{"compound": "CuCdO₂", "space_group": "No. 160", "method": "DFT-PBE", "ΔHf [eV per atom]": -0.62}
{"compound": "Ta₂PdS₄Se₂", "system": "2D sheet, +2% equibiaxial in-plane strain", "method": "DFT-PBE", "average DOS within approximately ±0.2 eV of the Fermi level [states/eV per atom]": 0.137, "E_strained − E_unstrained [meV per atom]": 8.795, "average in-plane stress (tensile positive) [N/m]": 2.140}
{"compound": "Ir₂CoRuSi₈", "space_group": "No. 10", "method": "PET-OMAD-S (machine-learned potential)", "atomic volume [Å^3/atom]": 14.4}
{"compound": "HfSc3N4", "space_group": "Pm-3m", "system": "+1.5% uniaxial strain along [001]", "method": "WC", "average DOS within approximately ±0.2 eV of the Fermi level [states/eV per atom]": 0.150}
{"compound": "Sn3SiO8", "space_group": "Immm", "method": "rSCAN", "direction-averaged hole mass mh (harmonic mean) [m₀]": 1.435}
{"compound": "ordered CuCoP₀.₅As₀.₅", "space_group": "No. 99", "method": "DFT-PBEsol", "atomic volume [Å^3/atom]": 11.8}
{"compound": "WS₂", "system": "2D sheet", "method": "LDA (VWN)", "theoretical band gap [eV]": 1.93}
{"compound": "ordered Zr₀.₂₅Ti₀.₇₅Si", "space_group": "No. 6", "system": "under 2 GPa", "method": "DFT-r2SCAN", "atomic volume [Å^3/atom]": 15.3}
{"compound": "PbSn", "space_group": "F222", "system": "+0.5% biaxial strain in the (100) plane", "method": "DFT-PBEsol", "a-axis lattice constant [Å]": 3.197, "unit-cell edge length b [Å]": 8.493, "c-axis lattice parameter [Å]": 43.21, "D_calc [g/cm^3]": 9.228, "average nearest-neighbour interatomic distance [Å]": 3.104, "shortest Pb–X distance (X in the first shell) [Å]": 3.114}
{"compound": "ferroelectric LiNbO3", "space_group": "R3c", "method": "DFT-PBEsol", "⟨ε∞⟩": 5.483, "experiment": "electronic permittivity 4.5 (single crystal, at 1060 nm, square of refractive index at 1.06 um)"}
{"compound": "Bi₃Sb", "space_group": "No. 160", "system": "+1.5% biaxial strain in (0001), no Poisson relaxation", "method": "PBEsol+D3(BJ)", "E_strained − E_unstrained [meV per atom]": 5.943, "average in-plane stress (tensile positive) [GPa]": 1.801}
{"compound": "ordered Hf₀.₅Ti₀.₅S₂", "space_group": "No. 115", "system": "under 16 GPa", "method": "revPBE", "theoretical band gap [eV]": 0.15}
{"compound": "wurtzite SiC", "method": "DFT-r2SCAN", "remark": "without LO-TO splitting", "ω_max(Γ) [cm^-1]": 848, "experiment": "SiC (3C (zinc blende), F-43m): highest zone-centre phonon 797.5 cm⁻¹ (292 K, FTIR reflectance)"}
{"compound": "Ge₅Si", "space_group": "No. 164", "system": "-3% biaxial strain in (0001), no Poisson relaxation", "method": "DFT-PBEsol", "remark": "without LO-TO splitting", "ω_max(Γ) [cm^-1]": 416}
{"compound": "Sb₂Se₃", "space_group": "No. 62", "method": "PET-MAD-S 1.6+D3(BJ) (machine-learned potential)", "atomic volume [Å^3/atom]": 27.9, "experiment": "volume 27.09 Å³/atom (diffraction)"}
{"compound": "InYBa₂Se₅", "space_group": "No. 36", "method": "HSE06@PBE", "theoretical minimum direct energy gap [eV]": 1.945, "experiment": "band gap 2.31 eV (powder, diffuse reflectance)"}
{"compound": "ordered Sc₀.₅Al₀.₅N", "space_group": "No. 12", "system": "-0.8% (010) biaxial strain", "method": "vdW-DF-cx", "direction-averaged hole mass mh (harmonic mean) [m₀]": 0.427}
{"compound": "LiPt6Pd", "space_group": "P4/mmm", "system": "-3% uniaxial strain along [001], other dimensions held", "method": "DFT-PBE", "theoretical band gap [eV]": 0.00}
{"compound": "FeVO4", "space_group": "Cmmm", "method": "PET-OMat-S (machine-learned potential)", "K0 [GPa]": 169, "experiment": "FeVO4 (P2/c): bulk modulus 174 GPa (high-pressure powder XRD)"}
{"compound": "PdPt₃Ir₂Si₃", "space_group": "No. 38", "method": "BLYP", "ΔHf [eV per atom]": -0.36}
{"compound": "HfO₂", "space_group": "No. 29", "system": "+3% biaxial strain in (001), no Poisson relaxation", "method": "DFT-HSE06", "theoretical minimum direct energy gap [eV]": 6.330, "experiment": "unstrained HfO2 (monoclinic, P21/c): smallest direct gap 5.61 eV (powder, 300 K, diffuse reflectance)"}
{"compound": "ZrMg₄SiO₈", "space_group": "No. 12", "method": "HSE06@PBE", "theoretical band gap [eV]": 4.93}
{"compound": "SnAgAs", "space_group": "No. 131", "method": "DFT (LDA)", "average DOS within approximately ±0.2 eV of the Fermi level [states/eV per atom]": 0.301}
{"compound": "perovskite-type Rh₃GdB", "method": "DFT (LDA)", "average DOS within approximately ±0.2 eV of the Fermi level [states/eV per atom]": 0.689, "electron spin polarization in an energy window around EF [%]": -0.05, "largest on-site spin moment [Bohr magnetons]": 6.909}